{"compound": "PtAgCu3", "space_group": "No. 160", "method": "GGA-PBE", "average DOS within approximately ±0.2 eV of the Fermi level [states/eV per atom]": 0.334}
{"compound": "ordered Zr0.75Ti0.25N", "space_group": "No. 123", "system": "-0.75% biaxial strain in the (001) plane", "method": "DFT-LDA", "theoretical bandgap [eV]": 0.00}
{"compound": "PbSn2O3", "space_group": "No. 129", "system": "+1.5% uniaxial strain along [001], other dimensions held", "method": "PBE0@PBE", "theoretical bandgap [eV]": 1.58}
{"compound": "HfTi6N7", "space_group": "I4/mmm", "method": "LAK", "remark": "doubtful: it includes the strain energy of another functional's geometry", "formation energy from the elements [eV per atom]": -1.82}
{"compound": "SrBaRhO4", "space_group": "No. 107", "system": "-1.2% biaxial strain in the (001) plane", "method": "GGA-PBEsol", "out-of-plane strain normal to (001) [%]": 0.730}
{"compound": "ordered Sn0.125Si0.875C", "space_group": "No. 8", "system": "+3% shear strain between [001] and [010]", "method": "HSE06@PBE", "theoretical bandgap [eV]": 2.35}
{"compound": "Ti3Ta2Ru4Cu", "space_group": "No. 99", "method": "GGA-PBEsol", "average DOS within approximately ±0.2 eV of the Fermi level [states/eV per atom]": 0.465}
{"compound": "GeSi5", "space_group": "Imm2", "method": "GGA-PBEsol", "unit cell dimension a [Å]": 3.870, "lattice constant b [Å]": 11.60, "unit cell dimension c [Å]": 5.466, "D_calc [g/cc]": 2.884, "average nearest-neighbor distance [Å]": 2.358, "shortest Ge–neighbor distance in the first coordination shell [Å]": 2.389}
{"compound": "WTa3STe7", "space_group": "No. 6", "method": "r²SCAN", "theoretical bandgap [eV]": 0.00}
{"compound": "Sr2NiTeO6", "space_group": "No. 87", "method": "PET-OMat-S (machine-learned potential)", "remark": "not the ground state", "cell volume per atom [Å^3/atom]": 12.8, "experimental value": "Sr2NiTeO6 (C2/m): volume 12.34 Å³/atom (diffraction)"}
{"compound": "K3As", "space_group": "Fm-3m", "system": "-1% biaxial strain in the (110) plane", "method": "GGA-PBEsol", "cell volume per atom [Å^3/atom]": 31.9, "experimental value": "unstrained K3As (P63/mmc): volume 36.99 Å³/atom (diffraction)"}
{"compound": "Cd3Hg3S5Se", "space_group": "No. 156", "method": "Stillinger-Weber (force field)", "K0 [GPa]": 63}